DFT results

Zn7MgO8 (Cm), under biaxial strain of -0.8% in the (100) plane by vdW-DF-C09 -> theoretical smallest direct gap 1.147 eV
SnCoCuSe4 (Imma), under biaxial strain of +2% in the (001) plane by HSE -> theoretical E_gap 0.82 eV
MnPt2Co3 (C2/m) by r²SCAN -> lattice parameter a 8.365 Å, b 3.783 Å, c-axis length 5.281 Å, ρ 12.97 g cm⁻³, ⟨d_NN⟩ 2.624 Å, β angle of the conventional unit cell 107.7 degrees
LuSF (P4/nmm) by GGA-PBEsol -> isotropic shear modulus μ (Hill approximation) 65.46 GPa, Hill-averaged Young's modulus 166.4 GPa, second-order elastic constant C11 199.3 GPa, second-order elastic constant C12 83.71 GPa, second-order elastic constant C13 80.26 GPa
Ga2Mn2Y2B (C2/m), under biaxial strain of -0.5% in the (100) plane by PET-OMAD-S (machine-learned potential) -> strain energy E_s 0.610 meV per atom, average of the two in-plane principal stresses (tension taken as positive) -0.975 GPa
Al2Ti6O (P-3m1) by PBEsol+DMFT -> highest long-lived on-site d-electron moment in the paramagnetic (PM) phase 0.228 μB, maximum instantaneous local moment of a d shell 1.650 μB, quasiparticle mass enhancement 1/Z 1.299
Ga4Au3NiCa2 (P-4m2), under biaxial strain of +2.4% in the (100) plane by HISS -> DOS within ~0.2 eV of E_F 0.342 states/eV per atom, average of the two in-plane principal stresses (tension taken as positive) 2.595 GPa
Heusler GaFeCo2 by PET-OMat-S (machine-learned potential) -> mean atomic volume 11.7 Å³ per atom [experiment: volume 11.80 Å³/atom (diffraction)]